Formula & Symmetry & System & Method & Remark & Result & experimental value \\
\hline
ScMoN2 & R-3m & (10-14) surface & r²SCAN & - & WF 2.39 eV & - \\
Ru2O5 (20-1) & C2/c & - & r²SCAN & - & surface energy γ 1.09 J/m2 & - \\
Sn4Mg7La3 (112) & C2/m & - & r2SCAN+rVV10 & - & surface energy γ 0.87 J/m2 & - \\
beta-indium monoselenide & - & - & HSE & - & calculated bandgap energy 1.27 eV & band gap 1.34 eV (12 K, photoluminescence) \\
Mn3Hf & P3m1 & - & r²SCAN & - & net spin moment 0.00 μ_B/atom & - \\
IrFe8 & I4/mmm & - & r²SCAN & - & maximum magnetic moment on an individual atom 2.88 Bohr magnetons; magnetisation μ0M 2.39 T; absolute value of the spin polarization at EF 53 %; E(lowest non-FM order) − E(FM) 262 meV per magnetic atom & - \\
Pb2Pd2Ca3 & Pbcm & - & r²SCAN & - & theoretical density 6.92 g cm⁻³; energy above the lowest-energy combination of other phases -23 meV atom⁻¹; cohesive energy 3.60 eV atom⁻¹; density of states at the Fermi level 0.40 per eV per atom & - \\
γ-silicon nitride & Fd-3m & - & a search for surface states (r2SCAN) & may differ on a face or cut of like energy & calculated in-gap extent of unoccupied surface states below the bulk CBM 3.18 eV; calculated energy by which filled surface states extend into the bandgap 0.53 eV; calculated total extent of surface states into the band gap 3.72 eV & - \\
InAsO3 & R3m & - & G0W0 from r2SCAN & - & calculated G₀W₀ quasiparticle band gap 5.20 eV & - \\
A15 V3Sb & Pm-3n & (321) surface & r²SCAN & - & surface energy γ 2.31 J/m2 & - \\
dizirconium carbide (01-12) & P-3m1 & - & r²SCAN & - & surface energy γ 1.77 J/m2 & - \\
Ba2CrMoO6 & Fm-3m & - & r²SCAN & - & ΔHf -2.74 eV atom⁻¹ & - \\
Nb2Fe3Co & P63/mmc & - & r²SCAN & - & theoretical density 8.40 g cm⁻³; energy above the lowest-energy combination of other phases 52 meV atom⁻¹; cohesive energy 5.31 eV atom⁻¹; density of states at the Fermi level 1.12 per eV per atom & - \\
ZnCd2Te3 & Cc & - & G0W0 from r2SCAN & - & calculated G₀W₀ quasiparticle band gap 1.91 eV & - \\
Hf3Co8Ga & R-3m & - & r²SCAN & the magnetic order is undecided & net spin moment 0.00 μ_B/atom & - \\
VBa2N3 & Cmce & - & the study of doping limits (r2SCAN, against HSE06's band edges) & - & n-type doping limit below the CBM -0.63 eV; E_pin(p-type) − E_VBM 0.39 eV; doping limit (lesser of n-type and p-type) -0.63 eV & - \\